First-principles data

MACE-MPA-0+D3(BJ) (machine-learned potential) gives CaZnO2 [R3m] a lowest zone-centre optic mode frequency (negative when imaginary) of 88.41 cm-1.
PET-OMat-S (machine-learned potential) predicts that trigonal Hg1 S6 Zn5 [P3m1] has a bulk modulus B of 65 GPa.
BLYP predicts that Si2CN4 [Aea2] has a theoretical direct gap Eg,dir of 4.500 eV.
Measurements on unstrained GeO2 (P42/mnm) find a = 4.396 Å (298 K, X-ray powder diffraction). Measurements on unstrained GeO2 (α, tetragonal, P42/mnm) find a density of 6.239 g/cm³ (293 K). PBEsol predicts that rutile GeO₂ [P4₂/mnm] (+1% strain applied along the [001] axis) has an a-axis length of 4.408 angstrom, a c-axis length of 2.912 angstrom, a density of 6.141 g/cm^3, an average distance from each atom to its closest neighbor of 1.892 angstrom, a shortest Ge–neighbor distance in the first coordination shell of 1.892 angstrom and a distance from germanium to the furthest atom in its first coordination sphere of 1.909 angstrom.
PBEsol gives Li8MnO6 [R-3] (at 2.5 GPa) a theoretical Eg of 1.96 eV.
PET-MAD-S 1.6+D3(BJ) (machine-learned potential) predicts that monoclinic Au1 O7 Sb1 V2 [C2] (-1.5% equibiaxial strain in (001)) has a cell volume per atom of 14.0 Å³/atom.
PBEsol gives HfZr2NbO8 [Pmm2] (-1% biaxial strain in the (001) plane) a cell volume per atom of 10.7 Å³/atom.
LDA predicts that wurtzite AlAs [P63mc] has a C33 of 154.2 GPa and a C44 of 32.12 GPa.
SevenNet-0 (machine-learned potential) gives Mg2ZrGeO6 [R3] a ΔEf of -2.59 eV/atom.
PBE predicts that Ga5As3Sb2 [R3m] has a ΔEf of -0.24 eV/atom.
PET-OMat-S (machine-learned potential) predicts that orthorhombic Cr1 Mo1 N2 [Pmm2] has a polycrystalline shear modulus in the Voigt-Reuss-Hill approximation of 148.0 GPa and a Young's modulus (Voigt–Reuss–Hill average) of 389.3 GPa.
PET-OMat-S (machine-learned potential) gives monoclinic C1 Cr1 N1 Ti1 [Cm] (under uniaxial strain of +3.6% in the [010] direction, other dimensions fixed) a strain energy Es of 15.41 meV per atom and a σ (uniaxial, tension positive) of 15.47 GPa.
LDA gives rhombohedral Ge1 Sb2 Se4 [R3̄m] (applied [112̄0]–[0001] shear of +2.25%) a strain energy Es of 1.650 meV per atom and a stress in shear of 0.985 GPa.
When unstrained Zr0.5Ti0.5O2 (zirconium titanate, Zr/Ti disordered, Pbcn) is measured, the highest zone-centre phonon is 790 cm⁻¹ (powder, Raman spectroscopy). rigid-ion Morse (force field) gives tetragonal ordered Zr₀.₅Ti₀.₅O₂ [I4̄m2] (-2% equibiaxial strain in (001)) (remark: without LO-TO splitting) a highest optical phonon frequency at Γ of 1016 cm-1.
Experiment gives unstrained Nb2 O5 (C2/c) a volume of 11.91 Å³/atom (diffraction). PBE gives orthorhombic Nb2 O5 [Pmmn] (+2.4% equibiaxial strain in (001)) a cell volume per atom of 14.8 Å³/atom.
PBE predicts that rhombohedral ordered Mg₀.₅Cd₀.₅Te [R3m] has a ΔEf of -0.67 eV/atom.
PBE predicts that a sheet of TiHfPTe2 has an average distance from each atom to its closest neighbor of 2.660 angstrom, a height difference Δz between the highest and lowest atoms of 6.537 angstrom, an a-axis length of 3.731 angstrom, a unit-cell parameter b of 6.475 angstrom and an average distance from the Hf site to its 6 nearest neighbors of 2.723 angstrom.
BLYP gives hexagonal Co6 Ni1 Pt1 [P6̄m2] (-1% strain applied along the [112̄0] axis) a net magnetic moment μ of 1.35 Bohr magnetons per atom.
rev-vdW-DF2 predicts that tetragonal Al1 Nb1 O6 Pb2 [I4mm] (ordered Amm2 structure with 100% unlike-atom pairs) has a conduction-band effective mass of 0.61 mₑ.
TPSS predicts that monoclinic Ge2 O6 Sn1 [C2] (-2.4% equibiaxial strain in (001)) has a conduction-band effective mass of 0.40 mₑ.
PBE predicts that trigonal Ag5 F6 Li1 [P3̄m1] (-3% (0001) biaxial strain, out-of-plane dimension fixed) has a DOS near EF (about ±0.4 eV) of 0.073 states/eV per atom, a strain energy Es of 10.56 meV per atom and a mean in-plane stress (negative in compression) of -3.775 GPa.
PBE gives TaNb2WB4 [R3m] a density of 10.34 g/cm^3, an average distance from each atom to its closest neighbor of 2.278 angstrom, an a-axis length of 3.229 angstrom, a c-axis length of 31.69 angstrom and an average distance from the B site to its 6 nearest neighbors of 2.284 angstrom.
PBEsol gives trigonal ordered Ga₀.₅Al₀.₅P [P3m1] a ΔEf of -0.49 eV/atom.
PBEsol gives tetragonal ordered Cd₀.₅Zn₀.₅Te [P4̄m2] a conduction-band effective mass of 0.07 mₑ.
PBE+U gives Co2Cr2O7 [Fdd2] a cell volume per atom of 13.1 Å³/atom.
PBE predicts that cubic O2 Si1 [Fd3̄m] (+2.4% strain applied along the [001] axis) (remark: doubtful) has a directionally averaged hole effective mass (harmonic mean) of 1.400 mₑ.
HSE06@PBE predicts that BeF2 [P6222] has a theoretical Eg of 10.36 eV.
PBEsol predicts that orthorhombic Al1 Nb2 Ni1 [Pmm2] (under 8 GPa) has a Fermi-level density of states of 0.934 states/eV per atom and a mean carrier speed at the Fermi energy of 2.701 10⁵ m/s.
PBEsol predicts that hexagonal ordered Ge₁.₅Si₁.₅N₄ [P6̄] (-0.8% equibiaxial strain in (0001)) has a cell volume per atom of 11.2 Å³/atom.
vdW-DF-C09 predicts that monoclinic Sb3 Sc1 Se1 Te5 [Pm] has a ΔEf of -0.46 eV/atom.
PET-OMat-S+D3(BJ) (machine-learned potential) predicts that HfPtS4 [P3m1] (on the lattice of HfSnS4) has a polycrystalline shear modulus in the Voigt-Reuss-Hill approximation of 18.88 GPa, a Young's modulus (Voigt–Reuss–Hill average) of 45.10 GPa, a C11 of 131.3 GPa, a C12 of 28.51 GPa, a C13 of 1.91 GPa and a C33 of 12.69 GPa.
PBEsol gives monoclinic Ge2 Ru1 Si2 Zr1 [C2] a density of 7.226 g/cm^3, an average distance from each atom to its closest neighbor of 2.630 angstrom, an a-axis length of 4.821 angstrom, a unit-cell parameter b of 8.371 angstrom, a c-axis length of 5.082 angstrom and a conventional unit cell angle β of 118.1 deg.